Crystal & Space group & System & experimental value & Theory & Remark & Result \\
\hline
InGaSe2 & - & 2D sheet & - & LDA & - & effective mass of electrons 0.15 mₑ \\
Cu3AgCl4 & P-43m & - & - & GFN1-xTB (tight binding) & doubtful & hole effective mass m_h* harmonically averaged over directions 2.877 mₑ \\
Co4FePt3 & I4/mmm & - & - & PBEsol & - & magnetic moment 1.4 μ_B/atom \\
RhCuAl2 & P2/m & - & - & PBEsol & - & wavenumber of the lowest-lying optical phonon at the Brillouin zone centre (negative if imaginary) 121.5 cm⁻¹ \\
Co4NbZrSi4 & C2/m & - & - & MACE-MPA-0 (machine-learned potential) & without LO-TO splitting & highest-frequency Γ mode without LO–TO splitting 481 cm⁻¹ \\
RuRh & R-3m & - & - & MACE-MPA-0 (machine-learned potential) & - & E_f 0.1 eV atom⁻¹ \\
B20 CoGe & P213 & - & - & PBEsol & doubtful: it includes the strain energy of another functional's geometry & E_f -0.2 eV atom⁻¹ \\
WMo2ReTe8 & - & 2D sheet & - & optB86b-vdW & - & work function 4.2 eV \\
InAlPSb & R3m & -2% biaxial strain in the (0001) plane & - & LDA & - & strain component in the direction normal to (0001) 1.301 % \\
Al2AsSb & R3m & +2% biaxial strain in the (11-20) plane & - & PET-OMAD-S (machine-learned potential) & without LO-TO splitting & highest-frequency Γ mode without LO–TO splitting 333 cm⁻¹ \\
LiInSe2 & P3m1 & - & LiInSe2 (orthorhombic, Pna21): density 4.47 g/cm³ & PBEsol & - & mass per unit volume 4.524 g/cm^3; mean nearest-neighbor separation 2.516 Å; lattice constant a 4.172 Å; c lattice constant 6.810 Å; average of the 4 shortest interatomic distances from the Se site 2.573 Å \\
GaAlP2 & R3m & - & - & PBEsol & without LO-TO splitting & highest-frequency Γ mode without LO–TO splitting 437 cm⁻¹ \\
SrTiO3 & Amm2 & pressurized to 1.5 GPa & SrTiO3 (Pm-3m) at ambient pressure: volume 11.85 Å³/atom (diffraction) & rigid-ion Morse (force field) & - & mean atomic volume 12 Å³/atom \\
NbP & P-6m2 & +1.5% biaxial strain in the (0001) plane, other dimensions held & unstrained NbP (I41md): highest zone-centre phonon 391 cm⁻¹ (single crystal, Raman at room temperature) & PET-OMAD-S (machine-learned potential) & without LO-TO splitting & highest-frequency Γ mode without LO–TO splitting 351 cm⁻¹ \\
Mo3ReS8 & P-6m2 & pressurized to 1.5 GPa & - & PBE+D3(BJ) & - & mean atomic volume 17 Å³/atom \\
Li6CS & P-6m2 & +3% biaxial strain parallel to (0001), zero out-of-plane strain & - & PBEsol & - & D(E) averaged from about 0.2 eV below to about 0.2 eV above E_F 0.097 states/eV per atom \\